| formula | space group | system | method | remark | result | experimental value |
|---|---|---|---|---|---|---|
| CdZn3SnO6 | R3m | neutral O vacancy (next to 1 Zn), 33-atom cell | CAM-B3LYP | - | calculated widest gap near the Fermi level 4.599 eV; calculated gap between filled and empty levels 4.599 eV | - |
| YVO4 | I41/amd | P substituting for V, 1 in 6 | HSE06 hybrid DFT | - | calculated widest gap near the Fermi level 4.473 eV; calculated gap between filled and empty levels 4.473 eV | undoped YVO4 (I41/amd): optical gap 4.0 eV (approximate absorption edge) |
| HfSn$_{4}$S$_{2}$Se$_{8}$ | P3m1 | point defect Pb$_{\mathrm{Sn}}$ (site 2 of 4), 1 in 12 | vdW-DF-C09 | - | calculated widest gap near the Fermi level 0.370 eV; calculated gap between filled and empty levels 0.370 eV | - |
| cubic indium monophosphide | F-43m | point defect As$_{\mathrm{In}}$, 1 in 16 | revTPSS | - | calculated widest gap near the Fermi level 0.566 eV; calculated gap between filled and empty levels 0.566 eV | undoped InP (cubic (-43m), F-43m): band gap 1.35 eV |
| hafnium zirconium tin sulfide HfZr$_{2}$SnS$_{8}$ | P3m1 | - | PBE0 | - | calculated widest gap near the Fermi level 2.418 eV; calculated gap between filled and empty levels 2.418 eV | - |
| BiGaTeO$_{6}$ | P312 | point defect Al$_{\mathrm{Ga}}$, 1 in 6 | HSE06 hybrid DFT | - | calculated widest gap near the Fermi level 3.634 eV; calculated gap between filled and empty levels 3.634 eV | undoped BiGaTeO6 (P312): band gap 3.49 eV (298 K, UV-vis diffuse reflectance) |
| cadmium zinc sulfide CdZn$_{2}$S$_{3}$ | Imm2 | point defect V$_{\mathrm{S}}$[0] (next to 1 Cd and 3 Zn), 30-atom cell | DD-PBE0 | - | calculated widest gap near the Fermi level 2.973 eV; calculated gap between filled and empty levels 2.973 eV | - |
| Sb$_{4}$O$_{5}$Cl$_{2}$ | P2$_{1}$/c | - | DD-RSH-CAM | - | calculated widest gap near the Fermi level 4.504 eV; calculated gap between filled and empty levels 4.504 eV | band gap 3.38 eV (monoclinic, powder, UV-vis diffuse reflectance) |
| indium orthoniobate | P2/c | point defect Mo$_{\mathrm{Nb}}$, 1 in 4 | HSE06 hybrid DFT | - | calculated widest gap near the Fermi level 2.283 eV; calculated gap between filled and empty levels 1.773 eV; net spin moment of the cell 1 μB; largest spin moment on one atom 0.820 μB | - |
| potassium nickel bromide K$_{2}$NiBr$_{5}$ | I4mm | - | r²SCAN0 | doubtful | calculated widest gap near the Fermi level 1.900 eV | - |
| Rb2PbTe2 | Ibam | Sn substituting for Pb, 1 in 6 | CAM-B3LYP | - | calculated widest gap near the Fermi level 3.942 eV; calculated gap between filled and empty levels 3.942 eV | - |
| Cu$_{2}$In$_{2}$SiS$_{6}$ | Cc | point defect V$_{\mathrm{Cu}}$[0] (site 2 of 2), 44-atom cell | HSE06 hybrid DFT | doubtful: a hybrid seldom loses a moment, so this one has probably kept a false state from its start | calculated widest gap near the Fermi level 1.468 eV; calculated gap between filled and empty levels 0.000 eV; net spin moment of the cell 0.000 μB; largest spin moment on one atom 0.205 μB | - |